[r2SCAN+U] CaCuP2O7 [P-1]: average partial charge on calcium by Bader partitioning = 1.67 e, average partial charge on copper by Bader partitioning = 1.36 e, average partial charge on phosphorus by Bader partitioning = 3.88 e, average partial charge on oxygen by Bader partitioning = -1.54 e
[DFT-r2SCAN] La2HfSe5 [Pnma]: absolute value of the nuclear quadrupole coupling constant of hafnium = 1034 MHz, Hf NQR frequency ν_NQR (highest line) = 208 MHz
[r2SCAN+U] CoPtAsO6 [P-31c]: average partial charge on cobalt by Bader partitioning = 1.56 e, average partial charge on platinum by Bader partitioning = 1.77 e, average partial charge on arsenic by Bader partitioning = 2.83 e, average partial charge on oxygen by Bader partitioning = -1.03 e
[r2SCAN+rVV10] Li2SrPbI6 [R3]: Li–I nearest-neighbor distance = 2.94 Å, Pb–I nearest-neighbor distance = 3.23 Å, Sr–I nearest-neighbor distance = 3.25 Å
[DFT-r2SCAN] Ca5Au6Zn [Immm]: interband part of Im ε(ω) at a photon energy of 3 eV = 5.6, interband part of Im ε(ω) at a photon energy of 5 eV = 4.7
[DFT-r2SCAN] CsGa(SeO3)2 [C2/m]: electron effective mass along [010] = 1.7 m0, electron effective mass perpendicular to the ab plane = 10 m0, electron effective mass me* along the a direction = 30 m0
[r2SCAN+U+rVV10] KMnRhCl6 [P312]: net magnetic moment μ = 0.6 Bohr magnetons per atom
[r2SCAN+rVV10 shifted to the HSE06 gap] CsScNpS5 [Cmcm]: computed E_onset − Eg = 0.36 eV, lowest photon energy with direct absorption coefficient α_dir ≥ 10 μm⁻¹ = 2.87 eV, α at 589 nm (direct transitions only) = 1.3 per μm, maximum theoretical PV efficiency for a 0.5-micrometer-thick absorber (direct absorption only) = 17.9 %
[DFT-r2SCAN] Cs2Sb2OF10 [P2/c]: E_f = -2.7 eV atom⁻¹
[r2SCAN+rVV10] Cs8OCl3F3 [R-3m]: average Bader volume per Cs atom = 37.8 Å^3, average Bader volume per O atom = 19.3 Å^3, average Bader volume per Cl atom = 37.5 Å^3, average Bader volume per F atom = 18.2 Å^3
[DFT-r2SCAN] V3Mn4Fe [P4/mmm]: E_f = -0.1 eV atom⁻¹
[DFT-r2SCAN] HfZr2InN [P4/mmm]: N(EF) including spin-orbit coupling = 0.69 per eV per atom
[DFT-r2SCAN] Hf2Cr3Ir [P63/mmc]: E_f = -0.3 eV atom⁻¹
[DFT-r2SCAN] Ba2Co3N2 [Cmce]: maximum spin moment within an atomic sphere = 1.70 Bohr magnetons, energy of the lowest competing magnetic order relative to the lowest altermagnetic order = -1.8 meV per magnetic atom
[DFT-r2SCAN] TiVW2 [Immm]: spectral extent of optical hyperbolicity = 0.00 eV, mean imaginary part of the interband dielectric function from 800 to 2500 nm = 46
[r2SCAN+rVV10] Pr(NO3)3·6H2O [P-1]: atomic volume = 10 Å^3/atom; vs experimental value: volume 10.11 Å³/atom (100 K, diffraction)
[DFT-r2SCAN] ScPd12Sn3 [P4/mmm]: minimum Pd–Pd interatomic distance = 2.81 Å, Sc–Pd nearest-neighbor distance = 2.81 Å, Pd–Sn nearest-neighbor distance = 2.82 Å
[r2SCAN with spin–orbit coupling] TaV5Sn2 [P-4m2]: tantalum orbital moment m_orb for S ∥ c = -0.008 Bohr magnetons, orbital moment μL of Ta with magnetisation parallel to [1 −1 0] = -0.012 Bohr magnetons
[DFT-r2SCAN] Y2Ni3CuSi4 [P-4m2]: E_f = -0.8 eV atom⁻¹
[DFT-r2SCAN] La2Pd4AuAs3 [P-4m2]: Fermi-level DOS projected onto La 5d orbitals (per eV per La atom) = 0.46, Fermi-level DOS projected onto La 4f orbitals (per eV per La atom) = 0.10, Fermi-level DOS projected onto Pd 4d orbitals (per eV per Pd atom) = 0.35, Fermi-level DOS projected onto Au 5d orbitals (per eV per Au atom) = 0.090, Fermi-level DOS projected onto As 4s orbitals (per eV per As atom) = 0.055, Fermi-level DOS projected onto As 4p orbitals (per eV per As atom) = 0.46
[DFT-r2SCAN] Ca2Rh5GaSi2 [P4/mbm]: absolute value of the nuclear quadrupole coupling constant of gallium = 22.2 MHz, Ga NQR frequency ν_NQR (highest line) = 11.1 MHz, EFG tensor eigenvalue Vzz for Si = 0.60 ×10²¹ V/m², EFG asymmetry parameter η at the Si site = 0.48
[DFT-HSE06] KBiMgF6 [P-31c]: computed E_gap = 6.0 eV
[DFT-r2SCAN] SrPd2Bi [Pna2_1]: Pd 4d PDOS per atom integrated over occupied states = 9.5, centroid of the occupied Pd 4d PDOS (EF = 0) = -2.85 eV, Bi 6s PDOS per atom integrated over occupied states = 1.7, centroid of the occupied Bi 6s PDOS (EF = 0) = -11.57 eV, Bi 6p PDOS per atom integrated over occupied states = 3.8, centroid of the occupied Bi 6p PDOS (EF = 0) = -3.24 eV
[DFT-HSE06] NiPuCl6 [C2/m]: highest Pu on-site moment magnitude within atom-centered spheres = 3.92 Bohr magnetons, highest Ni on-site moment magnitude within atom-centered spheres = 1.69 Bohr magnetons